SrMg2Sn4 (space group P-1), Ge substituting for Sn (site 4 of 4), 1 in 16 by DFT (PBEsol) → DOS within ~0.4 eV of E<sub>F</sub> 0.413 states/eV per atom
IrCo<sub>7</sub> (space group Fm-3m, No. 225), neutral Ir on the Co site (next to 12 Co), 32-atom supercell by DFT (r2SCAN) → DOS within ~0.4 eV of E<sub>F</sub> 0.788 states/eV per atom, spin polarization around the Fermi energy -64.17 %, maximum local spin moment 2.051 μ_B
InAl4As4Sb (space group R3m) by DFT (PBEsol) → stiffness matrix element C13 34.70 GPa, stiffness matrix element C33 124.5 GPa, stiffness matrix element C44 29.63 GPa, ν<sub>H</sub> 0.275, empirically predicted hardness H<sub>V</sub> 5.105 GPa, longitudinal wave velocity of the polycrystalline aggregate 5.051 km/s
Ni2AgSn, (100) film, about 9 Å thick ({0001} on the underlying hexagonal axes), with Bi for the outermost Sn by HSE12 → DOS within ~0.2 eV of E<sub>F</sub> 0.226 states/eV per atom
Ni<sub>3</sub>Bi<sub>2</sub>Te<sub>2</sub> (space group C2/m, No. 12) by r²SCAN+rVV10 → DOS within ~0.2 eV of E<sub>F</sub> 0.578 states/eV per atom
RuPdZnGa (space group F-43m, No. 216) by PET-MAD-S 1.6 (machine-learned potential) → compression modulus 184 GPa
β-NaFeO2-type magnesium silicon nitride, Ni atom occupying a Si lattice site, substituted fraction x = 1/8 by DD-RSH-CAM → calculated energy gap between occupied and unoccupied states 1.933 eV, cell spin magnetic moment 2 μ_B, maximum local spin moment 2.043 μ_B
(11-20)-oriented Mn<sub>2</sub>ZnO<sub>6</sub> surface (space group P-31m, No. 162), 9.6-Å-thick slab by DFT (PBEsol) → mean nearest-neighbour distance 1.788 Å, distance between the top and bottom atomic planes of the slab 8.805 Å, shortest interatomic distance 1.644 Å
K2Na2ThO4 (space group C2/m), Ca substituting for K, 1 in 6 by DFT (PBEsol) → substitution energy -1.2 eV
YZnAsO (space group R-3m) by hybrid DFT (HSE06) → CBM effective mass 0.34 m0
Ti<sub>5</sub>Pt<sub>3</sub> (space group Cmmm, No. 65), Pd atom occupying a Pt lattice site (next to 4 Pt and 8 Ti), substituted fraction x = 1/12 by WC → DOS within ~0.4 eV of E<sub>F</sub> 1.315 states/eV per atom
HfZr2TiS8, neutral S vacancy (site 8 of 8) in a sheet, 36-atom cell by r²SCAN+D3(BJ) (remark: doubtful) → vacuum work function 5.2 eV
ordered GaAs<sub>0.8</sub>Sb<sub>0.2</sub> (space group I-4m2, No. 119), neutral interstitial Cu atom, 30-atom supercell by hybrid DFT (HSE06) → calculated widest band gap in the vicinity of the Fermi level 0.934 eV, calculated energy gap between occupied and unoccupied states 0.000 eV
(110)-oriented NbRhAl<sub>2</sub> surface (space group P4/mmm, No. 123), 10.4-Å-thick slab by DFT (r2SCAN) → surface energy 2.0 J m-2
B7P3As2Sb2 (space group R3m), Bi substituting for Sb (site 2 of 2), 1 in 8 by DFT (PBEsol) → calculated energy gap between occupied and unoccupied states 0.000 eV
Sn<sub>2</sub>TiO<sub>4</sub> (space group P4<sub>2</sub>/mbc, No. 135), Ta atom occupying a Sn lattice site, substituted fraction x = 1/8 by DFT-LDA (remark: doubtful: it includes the strain energy of another functional's geometry) → substitution energy 0.5 eV
(110)-oriented HfRu<sub>2</sub>Ge surface (space group Fm-3m, No. 225), 8.8-Å-thick slab by MS1 → DOS within ~0.2 eV of E<sub>F</sub> 0.455 states/eV per atom
W<sub>3</sub>O<sub>8</sub> (space group P2/c, No. 13) by MS0 → DOS within ~0.4 eV of E<sub>F</sub> 0.410 states/eV per atom
(110)-oriented Ru<sub>2</sub>CoCuAl<sub>4</sub> surface (space group P4mm, No. 99), 4.2-Å-thick slab by DFT (PBEsol) (remark: doubtful) → net magnetic moment μ 0.1 Bohr magnetons per atom
(101)-oriented CoNi<sub>4</sub>Cu surface (space group P4/mmm, No. 123), 4.8-Å-thick slab by DFT (r2SCAN) → calculated band gap 0.0 eV
magnesium cyanamide (space group R-3m, No. 166), Se atom occupying a Mg lattice site, 6.25% Se-doped by TPSSh → calculated widest band gap in the vicinity of the Fermi level 2.969 eV, calculated energy gap between occupied and unoccupied states 2.969 eV
tantalum pentoxide (space group Pmmn, No. 59), In atom occupying a Ta lattice site, 25% In-doped by r²SCAN0 (remark: doubtful: the moment doesn't fit the electron count, so bands are partly filled on this k-mesh) → calculated widest band gap in the vicinity of the Fermi level 2.332 eV, calculated energy gap between occupied and unoccupied states 0.000 eV, cell spin magnetic moment 1.375 μ_B, maximum local spin moment 0.772 μ_B; vs lab value: undoped Ta2O5 (Amm2): band gap 4.0 eV (powder, diffuse reflectance)
Cu3AgGe4P4S4 (space group R3m) by hybrid DFT (HSE06) → calculated band gap 0.5 eV
BaCa<sub>6</sub>Mg<sub>2</sub> (space group P4/mmm, No. 123), neutral interstitial Xe atom, 36-atom supercell by hybrid DFT (HSE06) → DOS within ~0.4 eV of E<sub>F</sub> 0.887 states/eV per atom
(010)-oriented Ti<sub>3</sub>Ru surface (space group Cmcm, No. 63), 4.4-Å-thick slab by HSE12s → DOS within ~0.2 eV of E<sub>F</sub> 0.918 states/eV per atom
Cs2TlAs (space group P21/m) by DFT (r2SCAN) (remark: doubtful: the gap is so narrow that the bands may be inverted) → reciprocal of the direction-averaged inverse hole effective mass 0.639 m0
BaMnPtO<sub>6</sub> (space group P312, No. 149) by DFT (PBEsol) → arithmetic mean of the Voigt and Reuss shear moduli 36.82 GPa, polycrystalline Young's modulus (Hill) 98.38 GPa, stiffness matrix element C11 203.1 GPa, stiffness matrix element C12 117.8 GPa, stiffness matrix element C13 57.97 GPa, stiffness matrix element C33 106.6 GPa
(010)-oriented La<sub>5</sub>FeAg<sub>2</sub> surface (space group Pbam, No. 55), 12.2-Å-thick slab by DFT (PBEsol) → surface energy 0.8 J m-2
ditantalum silicide (space group I4/mcm, No. 140), Cr atom occupying a Si lattice site, substituted fraction x = 1/8 by DFT (PBEsol) → DOS within ~0.4 eV of E<sub>F</sub> 0.655 states/eV per atom
M'-type yttrium tantalate by r²SCAN+D3(BJ)-ATM → calculated widest band gap in the vicinity of the Fermi level 4.585 eV, calculated energy gap between occupied and unoccupied states 4.585 eV; vs lab value: optical gap 5.1 eV (at an unstated temperature, from absorption and luminescence, on a powder)
LaTi<sub>15</sub>Ni<sub>8</sub> (space group Imm2, No. 44) by HISS → DOS within ~0.4 eV of E<sub>F</sub> 0.627 states/eV per atom
(11-20)-oriented ordered In<sub>0.5</sub>Ga<sub>0.5</sub>P<sub>0.25</sub>Sb<sub>0.75</sub> surface (space group P3m1, No. 156), 10.8-Å-thick slab by r²SCAN+D3(BJ)-ATM → conduction band minimum below the vacuum level 3.8 eV